crystal & space group & system & method & result & experiment \\
\hline
Y2Co3Ni9P7 & P-6, no. 174 & - & DFT (PBE) & cell length a 9.027 Å; unit-cell parameter c 3.645 Å & - \\
ordered Mg0.5Zn0.5Se0.75Te0.25 & Cm, no. 8 & - & HSE06@PBE & theoretical smallest valence-to-conduction band gap at the same k-point 2.240 eV & - \\
GaSb (gallium antimonide) & - & - & DFT-LDA & mean atomic volume 27.6 Å3/atom & - \\
HfGeO4 (hafnium germanate) & P-42_1m, no. 113 & - & r2SCAN meta-GGA & lowest optical phonon frequency at Γ (imaginary shown as negative) 98.86 1/cm & - \\
mawbyite (H2PbFe2As2O10) & - & -1% biaxial strain in the (100) plane & DFT (PBE) & magnetic moment 0.54 μB per atom & - \\
SrNaIn2 & Fm-3m & - & DFT (PBE) & lowest optical phonon frequency at Γ (imaginary shown as negative) 54.98 1/cm & - \\
GaAl2N3 & Cm & - & DFT-LDA & theoretical band gap 3.25 eV & GaAl2N3 (alloy, P63mc): band gap = 4.87 eV (film, optical transmittance and reflectance) \\
YSc2In2N5 & R3m & - & DFT (PBE) & formation energy from the elements -0.92 eV per atom & - \\